According to HSE, the (11-20) surface of MgCd2Zn2Te5 [R3m, No. 160] (4.5 Å film) has an ionization energy of 6.01 eV.
According to HSE06@PBE, the (10-11) surface of lithium zirconium nitride [P-3m1, No. 164] (7.5 Å film) has an ionization energy of 4.10 eV.
At the r²SCAN level, the (0 1 0) surface of silver aluminium oxide [Pna21, No. 33] (10.3 Å film) shows an ionization energy of 6.00 eV.
At the HSE06@PBE level, the (110) surface of zinc-blende InP [F-43m] (22.9 Å film) shows an ionization energy of 5.56 eV. Measurements on it find an ionisation energy of 5.85 eV ((110) face, photoemission).
At the HSE06@PBE level, a 2D sheet of CdBiO2Cl [P21/m, No. 11] (2 layers) shows an ionization energy of 7.93 eV.
According to PBE+D3(BJ), a 2D sheet of In2SeS [Cm, No. 8] (1 layer) (remark: doubtful) has an ionization energy of 6.18 eV.
According to HSE06@PBE, a 2D sheet of Pt4SeS3Te4 (remark: doubtful) has an ionization energy of 6.35 eV.
At the HSE level, a 2D sheet of Sn2GeSe6 [C2/m, No. 12] (2 layers) shows an ionization energy of 6.29 eV.
At the LDA level, the (11-20) surface of In2AlAs3 [P3m1, No. 156] (8.5 Å film) shows an ionization energy of 5.29 eV.
According to PBE+D3, a (11-20)-oriented film of MgZnSe2 (about 8 Å thick ({110} on the underlying cubic axes), with Te for the outermost Se) has an ionization energy of 5.81 eV.
According to r²SCAN, a (100)-oriented film of silicon(IV) oxide (about 8 Å thick) has an ionization energy of 9.10 eV.
According to GGA-PBE, the (11-20) surface of CdHg2S3 [P3m1, No. 156] (6.2 Å film) has an ionization energy of 5.59 eV.
At the LAK level, a 2D sheet of Sn2SSe3 [P21/m, No. 11] (1 layer) shows an ionization energy of 6.40 eV.
According to GGA-PBEsol, a neutral Sn antisite on the S site (SnS) in a sheet of stannic sulfide (36-atom cell) (remark: doubtful) has an ionization energy of 5.52 eV.
At the optB86b-vdW level, a sheet of Ge2SSe [P21/m] (2 layers) shows an ionization energy of 4.93 eV. In the lab, Ge2SSe (alloy, Pnma) shows an ionisation energy of 5.6 eV (XPS).
At the PBE+D3(BJ) level, a 2D sheet of H2ZnO2 [P-3m1, No. 164] (2 layers) shows an ionization energy of 3.88 eV.
At the revTPSS level, a sheet of Janus SnSSe [P3m1] (2 layers) (remark: doubtful) shows an ionization energy of 5.96 eV.
According to GGA-PBEsol, the (110) surface of LiZnN [F-43m] (6.9 Å film) has an ionization energy of 2.90 eV.
At the HSE06@PBE level, the (110) surface of Cs2HgO2 [I4/mmm] (12.8 Å film) shows an ionization energy of 4.84 eV.
According to rSCAN, the (0 1 0) surface of BeCd4Se2Te3 [Cm, No. 8] (8.7 Å film) has an ionization energy of 5.83 eV.
According to HSE06@PBE, the (1 1 0) surface of MgZnO2 [P4/mmm, No. 123] (6.4 Å film) has an ionization energy of 5.83 eV.
At the LDA level, the (11-20) surface of CaPbS2 [R-3m, No. 166] (4.1 Å film) shows an ionization energy of 5.22 eV.
At the PBE+D3(BJ) level, a sheet of MoSTe [R3m] (1 layer) (remark: doubtful) shows an ionization energy of 5.89 eV.
At the PBE+D3(BJ) level, a 2D sheet of HfSSe [P3m1, No. 156] (2 layers) shows an ionization energy of 5.69 eV.
According to GGA-PBE, the (0 1 0) surface of diyttrium trichloride [C2/m, No. 12] (7.7 Å film) has an ionization energy of 2.95 eV.
At the PBE+D3(BJ) level, the (1 1 0) surface of CsKO [F-43m, No. 216] (4.7 Å film) shows an ionization energy of 2.25 eV.
According to HSE, the (1 1 0) surface of SrCaPBr [P4/mmm, No. 123] (9.2 Å film) has an ionization energy of 3.68 eV.
According to PBE+D3(BJ), the (0 0 1) surface of GeSiO4 [P21, No. 4] (21.1 Å film) has an ionization energy of 8.03 eV.
According to HSE06@PBE, the (11-20) surface of SiGe [R-3m] (5.9 Å film, hydrogen-capped) has an ionization energy of 5.09 eV.
According to LDA, a 2D sheet of Ge2SbInS5 [P3m1, No. 156] (1 layer) (remark: doubtful) has an ionization energy of 5.84 eV.
According to GGA-PBE, the (0001) surface of dipotassium monoxide [P-3, No. 147] (13.6 Å film) has an ionization energy of 1.67 eV.
According to GGA-PBE, the (10-11) surface of InGaO3 [R-3, No. 148] (8.6 Å film) has an ionization energy of 6.44 eV.